Calculated properties

a learned potential, on a structure that the potential relaxed and DFT didn't gives Pb2LaC12F7 (P1) an equilibrium volume V0 from ML force field relaxation only (no DFT relaxation) of 12.04 Å³/atom, a formation energy from a machine-learning potential on its own relaxed structure without DFT relaxation of -1.389 eV per atom and a ML-potential decomposition energy (negative if stable, structure relaxed by the potential and not by DFT) of 65 meV per atom.

a learned potential, on a structure that the potential relaxed and DFT didn't predicts that Na2GeO3 (C2/m) has an equilibrium volume V0 from ML force field relaxation only (no DFT relaxation) of 10.27 Å³/atom, a formation energy from a machine-learning potential on its own relaxed structure without DFT relaxation of -1.996 eV per atom and a ML-potential decomposition energy (negative if stable, structure relaxed by the potential and not by DFT) of 80 meV per atom. When Na2GeO3 (Cmc21) is measured, the volume is 13.78 Å³/atom (diffraction).

a learned potential, on a structure that the potential relaxed and DFT didn't predicts that Rb4LiFe2O8 (Pmn2_1) has an equilibrium volume V0 from ML force field relaxation only (no DFT relaxation) of 17.02 Å³/atom, a formation energy from a machine-learning potential on its own relaxed structure without DFT relaxation of -1.555 eV per atom and a ML-potential decomposition energy (negative if stable, structure relaxed by the potential and not by DFT) of 22 meV per atom.

a learned potential, on a structure that the potential relaxed and DFT didn't predicts that CrV2O7 (P1) has an equilibrium volume V0 from ML force field relaxation only (no DFT relaxation) of 15.49 Å³/atom, a formation energy from a machine-learning potential on its own relaxed structure without DFT relaxation of -2.145 eV per atom and a ML-potential decomposition energy (negative if stable, structure relaxed by the potential and not by DFT) of 84 meV per atom.